1. trigonal CsHgAlF6 (space group #149): HSE06 enthalpy of formation -2.84 eV/atom
2. NbSI2 (space group C2): LDA enthalpy of formation -0.92 eV/atom
3. hexagonal NaPdSb (space group #194): r2SCAN atomic volume 19.8 Å3/atom
4. orthorhombic SnClI (space group #62), -0.5% [010] uniaxial strain: r²SCAN+rVV10 atomic volume 31.6 Å3/atom
5. rhombohedral Ca2AuO2Cl (space group #166), +2% equibiaxial strain in (0001): HSE06 length of lattice vector a 3.839 angstrom, c-axis length 27.62 angstrom, theoretical density 4.870 g cm⁻³, mean nearest-neighbour (NN) spacing 2.268 angstrom, distance from calcium to the closest atom in its first coordination shell 2.282 angstrom, distance from calcium to the furthest atom in its first coordination sphere 2.282 angstrom
6. trigonal V2MoO6 (space group #162): r2SCAN atomic volume 10.1 Å3/atom
7. Li2KICl2 (space group I-42m): LDA calculated E_gap 4.32 eV
8. monoclinic W10O29 (space group #10), [001], [010] shear strain component = +2.4%: r2SCAN (remark: doubtful: the cells may differ in a second way, such as a distortion that only some of them made, so their differences needn't come from the stated change) energy relative to the unstrained structure 0.711 meV atom⁻¹
9. trigonal Ga8TeSe4S3 (space group #156), at 2 gigapascals: r²SCAN+D3(BJ) atomic volume 22.7 Å3/atom
10. Mn2N (space group Pbcn), spins ferromagnetic: optB88-vdW D(E) averaged from about 0.4 eV below to about 0.4 eV above EF 0.962 states/eV per atom, spin polarisation in the vicinity of the Fermi level 8.35 %, maximum spin magnetic moment on a single atom 1.779 μ_B; vs measured: Mn2N (orthorhombic, Pbcn): ordered moment = 1.6 μB (for Mn, 120 K)
11. orthorhombic Fe4PtPdNi2 (space group #65): MACE-MPA-0 (machine-learned potential) G_VRH 72.32 GPa, VRH-averaged elastic modulus E 190.6 GPa, Hill-averaged Poisson ratio 0.318, vL (polycrystal) 5.104 km s⁻¹, transverse sound velocity vt of the polycrystalline aggregate 2.639 km s⁻¹, Debye characteristic temperature from elastic data 375.6 K
12. Ga2Al3N5 (space group Imm2), +6.75% shear strain between [001] and [100]: TASK calculated E_gap 4.15 eV; vs measured: Ga2Al3N5 (alloy, P63mc): band gap = 5.0 eV (film, 10 K, band-edge photoluminescence peak)
13. Ir2NiSn (space group P4/mmm): r2SCAN D(E) averaged from about 0.2 eV below to about 0.2 eV above EF 0.788 states/eV per atom, mean carrier speed at the Fermi energy 3.457 10⁵ m/s, G_VRH 107.5 GPa, VRH-averaged elastic modulus E 281.9 GPa, C11 377.4 GPa, C12 159.5 GPa
14. cubic Sc2GeS4 (space group #227): PBEsol softest optical mode frequency at q = 0 (negative if unstable) 96.73 1/cm
15. triclinic Ag2AlGaSTe3 (space group #1): MACE-MPA-0 (machine-learned potential) atomic volume 29.1 Å3/atom
16. tetragonal NiAg4 (space group #139): r2SCAN D(E) averaged from about 0.2 eV below to about 0.2 eV above EF 0.470 states/eV per atom
17. trigonal B2S3 (space group #152): MACE-MPA-0+D3(BJ) (machine-learned potential) G_VRH 19.43 GPa, VRH-averaged elastic modulus E 47.85 GPa, C11 59.28 GPa, C12 16.73 GPa, C13 17.30 GPa, C33 47.20 GPa
18. monoclinic MgZn3Se4 (space group #6): PBEsol atomic volume 23.3 Å3/atom
19. monoclinic GeGaF5 (space group #15): PBEsol+D3(BJ) calculated E_gap 4.10 eV
20. tetragonal Na2InAlTe4 (space group #82): PBEsol C13 19.42 GPa, C33 16.48 GPa, C44 9.82 GPa, Hill-averaged Poisson ratio 0.374, vL (polycrystal) 2.565 km s⁻¹, transverse sound velocity vt of the polycrystalline aggregate 1.150 km s⁻¹
21. cubic Pb2AlNbO6 (space group #225): r2SCAN hole conductivity effective mass (directional harmonic mean) 0.454 m_e, G_VRH 99.21 GPa, VRH-averaged elastic modulus E 253.4 GPa, C11 294.7 GPa, C12 137.1 GPa
22. orthorhombic PbMg2Se2Te (space group #71), +2.25% [001] uniaxial strain, lateral dimensions fixed: GLLB-SC hole conductivity effective mass (directional harmonic mean) 0.163 m_e
23. Rh5Cu2 (space group Immm), -1.2% uniaxial strain along [001]: r2SCAN energy relative to the unstrained structure 1.781 meV atom⁻¹, longitudinal stress in uniaxial tension (+) or compression (−) -3.503 GPa
24. Gd3Pb7 (space group Cmmm): PBEsol total magnetic moment per atom 2.10 μ_B/atom
25. rhombohedral Ti3NiS6 (space group #148): r2SCAN calculated E_gap 0.00 eV; vs measured: Ni0.3333TiS2 (alloy): band gap = 0 eV (a metal, no gap)
26. Heusler FeCo2Ge (space group #225), +2% equibiaxial strain in (001): PBEsol (remark: doubtful: the average over energy may be far from the value at the Fermi level itself, and can even change the other way) D(E) averaged from about 0.2 eV below to about 0.2 eV above EF 1.178 states/eV per atom
27. RuAg2O2F4 (space group C2/m), -3% biaxial strain in the (010) plane: r2SCAN distance from fluorine to the furthest atom in its first coordination sphere 1.979 angstrom, strain perpendicular to the (010) plane 3.227 %
28. hexagonal Mo3Ge (space group #194): HSE06 enthalpy of formation 0.02 eV/atom; vs measured: Mo3Ge (Pm-3n): formation enthalpy = -21 kJ/mol
29. trigonal La3TiAl2O9 (space group #164): r2SCAN (remark: doubtful: the run may have ended in a false, metastable or unconverged electronic or spin state) D(E) averaged from about 0.4 eV below to about 0.4 eV above EF 0.266 states/eV per atom, maximum spin magnetic moment on a single atom 0.689 μ_B
30. hexagonal Cd3S2Se (space group #186), at 2 gigapascals: TM median optical transition energy 5.517 eV
31. HfZr4Zn (space group P4/mmm): PET-OMat-S (machine-learned potential) bulk modulus K 90 GPa
32. Cr3Au5 (space group Cmmm): PBEsol (remark: not the ground state) length of lattice vector a 7.192 angstrom, length of lattice vector b 8.465 angstrom, c-axis length 4.293 angstrom, theoretical density 14.49 g cm⁻³, mean nearest-neighbour (NN) spacing 2.739 angstrom, distance from chromium to the closest atom in its first coordination shell 2.673 angstrom